Calculated properties

| Crystal | Symmetry | System | Method | Remark | Result | experiment |
|---|---|---|---|---|---|---|
| ZrPt2Cu(211) surface | P4/mmm | - | r²SCAN | - | WF 4.41 eV | - |
| Ba4GeAs4 | P-43n | - | r2SCAN+rVV10 | - | minimum surface energy among terminations of the (001) plane 0.523 J/m² | - |
| Gd3CoAl3Si2(11-21) surface | P-62m | - | r²SCAN | - | surface energy σ 1.39 J/m² | - |
| Ba2MnRuO6 | R-3m | - | r²SCAN | - | calculated direct band gap 0.54 eV | - |
| Hf3AlN | Cmcm | - | HSE | - | calculated band gap E_g 0.00 eV | - |
| In3VO6 | R-3 | - | r2SCANh | the magnetic order is undecided | magnetization M 0.00 μB per atom | - |
| BaTeS3(011) surface | Pnma | - | DD-RSH-CAM, as a correction to r2SCAN+rVV10 | about 0.6 eV more on a face of like energy | ionisation energy (DD-RSH-CAM) 5.49 eV; EA (DD-RSH-CAM) 2.36 eV | - |
| Zr2Ni3Si(11-23) surface | P63/mmc | spin polarisation off | GGA-PBEsol | - | surface energy σ 2.29 J/m² | - |
| TiPtZn2 | Cmcm | - | r²SCAN | - | heat of formation -0.59 eV atom⁻¹ | - |
| MnP-type PdSi | Pnma | dilute Pb solute | r²SCAN | - | ΔH_sol(Pb) 1.35 eV; ΔH_sol(Pb) at saturation 1.35 eV; ΔV_rel(Pb) 12.3 Å^3 | - |
| Zr3O | P6322 | - | r²SCAN | - | magnetization M 0.00 μB per atom | - |
| SrMg2V2O8(110) surface | I41cd | - | r²SCAN | - | surface energy σ 1.28 J/m² | - |
| K2As | R-3m | - | r2SCAN+rVV10 | - | bulk elastic modulus 20 GPa | - |
| Er3CuAl3Sn2 | P-62m | - | r²SCAN | 4f moments left out | magnetization M 0.00 μB per atom | - |
| CeCr2B6 | Immm | - | r²SCAN | - | average volume per atom 9.2 Å³ per atom | volume 9.40 Å³/atom (diffraction) |
| Sc2AgAl(100) surface | P4/mmm | - | r2SCAN+rVV10 | - | surface energy σ 1.73 J/m² | - |
| Ag2Ga2Se3S | C2 | - | HSE06+D3 | - | magnetization M 0.00 μB per atom | - |
| Mn5Ga3(110) surface | Cmmm | - | r²SCAN | - | surface energy σ 1.44 J/m² | - |
| Mn3Al5 | P4/mmm | - | r²SCAN | - | average volume per atom 14.2 Å³ per atom | - |
| In3AsTe3 | Cm | neutral Te-site vacancy (V_Te), tellurium-rich environment | r2SCAN+rVV10 | - | energy of formation 1.03 eV | - |
| Sc2MgO | P63/mmc | - | r²SCAN | - | D_calc 3.11 g cm⁻³; E_compound − E_competing phases 72 meV atom⁻¹; atomization energy per atom 4.72 eV atom⁻¹; density of states at the Fermi level 0.66 per eV per atom | - |
| Sr8Hf7VN16(13-1) surface | C2/m | - | r²SCAN | may be polar | surface energy σ 0.80 J/m² | - |
| NiRh3Zn4(111) surface | P4/mmm | spin polarisation off | r²SCAN | - | WF 4.71 eV | - |
| ZrCuSiP | P4/nmm | (113) surface | r²SCAN | - | surface energy σ 1.73 J/m² | - |
| Ca4OsN4 | P-1 | - | r²SCAN | - | G 52 GPa; Young's modulus 132 GPa | - |
| Ag4CdGe2S7 | Cc | Cu interstitial (Cu_i) | the study of a defect (r2SCAN, against HSE06's band edges) | - | E_f(defect) at E_F = (E_V + E_C)/2 for the most favorable chemical potentials 0.71 eV; interstitial E_f at E_F = E_g/2 (elemental chemical potential) 0.36 eV | - |
| CoTi4S8 | C2/m | (31-2) surface | r²SCAN | - | WF 5.20 eV | - |
| Ce3B2N4(100) surface | Immm | - | r²SCAN | - | surface energy σ 1.52 J/m² | - |
| Ta2V2C3(101) surface | C2/m | - | r²SCAN | - | surface energy σ 2.32 J/m² | - |
| TiPd4In3 | I4/mmm | - | r²SCAN | - | bulk elastic modulus 143 GPa | - |
| NdCu2Ge2 | I4/mmm | - | r²SCAN | - | D_calc 7.94 g cm⁻³; E_compound − E_competing phases -80 meV atom⁻¹; density of states at the Fermi level 0.24 per eV per atom | - |
| LiN2(21-30) surface | P63/mmc | - | r2SCAN+rVV10 | - | WF 2.70 eV | - |